{"formula": "SnO", "sg": "Pbca, no. 61", "xc": "HSE06", "calculated least direct gap [eV]": 2.46, "calculated band gap with spin-orbit coupling [eV]": 2.22, "measured": "SnO (P4/nmm): smallest direct gap = 2.27 eV, band gap = 0.7 eV (indirect, optical absorption)"}
{"formula": "PbMgCd4O2(OH)6F4", "sg": "Pm, no. 6", "xc": "HSE06", "calculated least direct gap [eV]": 2.83, "calculated band gap with spin-orbit coupling [eV]": 2.74}
{"formula": "MgZr3O4N2", "sg": "P1, no. 1", "xc": "HSE06", "calculated least direct gap [eV]": 4.18}
{"formula": "Sr3CrF8", "sg": "Immm, no. 71", "xc": "r2SCAN+U", "calculated least direct gap [eV]": 3.59}
{"formula": "2H-WS2", "sg": "P63/mmc, no. 194", "xc": "HSE06", "calculated least direct gap [eV]": 2.24, "measured": "smallest direct gap = 1.98 eV (300 K, A exciton transition energy, exciton binding not added)"}
{"formula": "AuSbS3", "sg": "Pbcm", "xc": "r2SCAN+rVV10", "calculated least direct gap [eV]": 0.91}
{"formula": "B3NO6", "sg": "P1, no. 1", "xc": "HSE06", "calculated least direct gap [eV]": 3.15}
{"formula": "V2TcO7", "sg": "Pa-3, no. 205", "xc": "HSE06", "calculated least direct gap [eV]": 1.87, "density [g/cm³]": 3.24, "energy above competing phases [meV/atom]": -48}
{"formula": "YMnScAlO6", "sg": "P31m, no. 157", "xc": "HSE06", "calculated least direct gap [eV]": 2.73}
{"formula": "KNaVMoO6", "sg": "P4/nmm", "xc": "HSE06", "calculated least direct gap [eV]": 0.87}
{"formula": "Na3FeSc2Ir2O9", "sg": "P-6m2, no. 187", "xc": "HSE06", "calculated least direct gap [eV]": 1.09}
{"formula": "Ca3CuFe2O7", "sg": "Pmc21, no. 26", "xc": "r2SCAN+U", "calculated least direct gap [eV]": 1.14}
{"formula": "Al2MoSe4", "sg": "P-1, no. 2", "case": "non-spin-polarized", "xc": "r2SCAN+rVV10", "calculated least direct gap [eV]": 1.20}
{"formula": "Cs4LiInSn3", "sg": "P-1, no. 2", "xc": "HSE06", "calculated least direct gap [eV]": 1.08, "calculated band gap with spin-orbit coupling [eV]": 1.07}
{"formula": "Ba2SnTcO6", "sg": "P4/mmm, no. 123", "xc": "r2SCANh", "calculated least direct gap [eV]": 1.63, "density [g/cm³]": 7.22, "energy above competing phases [meV/atom]": 7}
{"formula": "Cs2TlCuMn2Te4", "sg": "P42/nnm", "xc": "HSE06", "calculated least direct gap [eV]": 1.27}
{"formula": "In2W2O7", "sg": "C2/c, no. 15", "xc": "HSE06", "calculated least direct gap [eV]": 1.94, "calculated band gap with spin-orbit coupling [eV]": 1.76, "density [g/cm³]": 6.95, "energy above competing phases [meV/atom]": 59}
{"formula": "TiAsO3", "sg": "C2, no. 5", "xc": "r2SCAN+U+rVV10", "calculated least direct gap [eV]": 1.20}
{"formula": "BaLa3Y2ScHfO12", "sg": "P1, no. 1", "xc": "HSE06", "calculated least direct gap [eV]": 5.99, "calculated band gap with spin-orbit coupling [eV]": 5.93}
{"formula": "YScF6", "sg": "Pmn21, no. 31", "xc": "r2SCAN", "calculated least direct gap [eV]": 6.70}
{"formula": "double perovskite NiMnIn2O6", "xc": "r2SCAN+U", "calculated least direct gap [eV]": 1.94}
{"formula": "ZnSiN2", "sg": "P41212", "xc": "HSE06", "calculated least direct gap [eV]": 4.29}
{"formula": "CoBr2", "sg": "P-3m1", "xc": "HSE06", "calculated least direct gap [eV]": 3.50, "measured": "CoBr2 (P-3m1): band gap = 3.0 eV (film, 1 layer, scanning tunnelling spectroscopy)"}
{"formula": "Rb4Ba6Ni5Ir5O30", "sg": "P-3m1, no. 164", "xc": "r2SCAN", "calculated least direct gap [eV]": 1.06}
{"formula": "Ba2GaSe3", "sg": "C2/m, no. 12", "xc": "r2SCAN", "calculated least direct gap [eV]": 2.19}
{"formula": "Co2ClF3", "sg": "P-1, no. 2", "xc": "r2SCAN+U+rVV10", "calculated least direct gap [eV]": 2.81}
{"formula": "Mg2WH8", "sg": "I-42m, no. 121", "xc": "r2SCANh", "calculated least direct gap [eV]": 3.69, "density [g/cm³]": 4.24, "energy above competing phases [meV/atom]": -52}
{"formula": "YFeSiO5", "sg": "C2/c", "xc": "HSE06", "calculated least direct gap [eV]": 3.41, "calculated band gap with spin-orbit coupling [eV]": 3.40}
{"formula": "Cu2P2O7", "sg": "P-1, no. 2", "xc": "HSE06", "calculated least direct gap [eV]": 3.90}
{"formula": "FeWO3F3", "sg": "R3", "xc": "r2SCAN+U+rVV10", "calculated least direct gap [eV]": 3.04}
{"formula": "K3Mn5Al2Ge2O18", "sg": "P21", "xc": "HSE06", "calculated least direct gap [eV]": 2.44}
{"formula": "Ag2RuCO2F6", "sg": "P-1, no. 2", "xc": "r2SCANh", "calculated least direct gap [eV]": 1.90, "density [g/cm³]": 4.01}